First-principles data

[RPBE] trigonal CrN3NbTi (#164), +1.2% uniaxial strain along [0001]: net magnetic moment = 0.37 μB per atom
[DFT-PBEsol] monoclinic B2FeMn (#11): net magnetic moment = 0.77 μB per atom [lab value: B2FeMn (alloy, Pnma): saturation moment per atom 0.6816 μB (magnetometry)]
[PBE+U] trigonal Cr2O15Sr5V3 (#164): net magnetic moment = 0.04 μB per atom
[DFT-PBEsol] hexagonal Fe4MnV (#186) (remark: doubtful): net magnetic moment = 1.16 μB per atom